{"compound": "Y2AgSi", "space_group": "Amm2", "method": "DFT (LDA)", "V/N [Å³/atom]": 22}
{"compound": "In4SiGe3O14", "space_group": "R-3m", "method": "DFT-r2SCAN", "V/N [Å³/atom]": 10}
{"compound": "KIrTe2", "space_group": "P63/mmc", "method": "DSH", "theoretical minimum vertical band gap [eV]": 1.633}
{"compound": "CaInAlCl6", "space_group": "P312", "method": "PET-MAD-S 1.6 (machine-learned potential)", "E_f [eV/atom]": -1.9}
{"compound": "1T-TaSe2", "space_group": "P-3m1", "system": "+1.6% uniaxial strain along [11-20]", "method": "HSE06+D3(BJ)", "V/N [Å³/atom]": 20, "expt.": "unstrained TaSe2 (P63/mmc): volume = 21.67 Å³/atom (diffraction)"}
{"compound": "Cu2ZnSnSe3Te", "space_group": "Cm", "system": "+1.2% biaxial strain in the (001) plane", "method": "DFT-r2SCAN", "V/N [Å³/atom]": 25}
{"compound": "Mg2CaBN3", "space_group": "P63/mmc", "system": "under biaxial strain of -1% in the (0001) plane", "method": "DFT-PBEsol", "theoretical band-gap energy [eV]": 0.0}
{"compound": "Mo5IrAl2", "space_group": "P-4m2", "method": "r²SCAN-L", "theoretical band-gap energy [eV]": 0.0}
{"compound": "AlAsSiS", "space_group": "P3m1", "method": "rev-vdW-DF2", "remark": "without LO-TO splitting", "highest phonon wavenumber at q = 0 (without LO–TO splitting) [cm⁻¹]": 494}
{"compound": "ZrTaAg", "space_group": "P4/nmm", "method": "DFT-PBEsol", "incompressibility [GPa]": 144}
{"compound": "RuW3O8", "space_group": "Immm", "method": "DFT-r2SCAN", "electronic DOS in a window of about ±0.4 eV centered on the Fermi energy [states/eV per atom]": 0.407, "highest zone-center phonon frequency of the computed cell [cm⁻¹]": 870.4}
{"compound": "Sc3CuO6", "space_group": "P-1", "method": "SevenNet-l3i5+D3(BJ) (machine-learned potential)", "lowest zone-center optical phonon frequency (negative if imaginary) [cm⁻¹]": 143.9}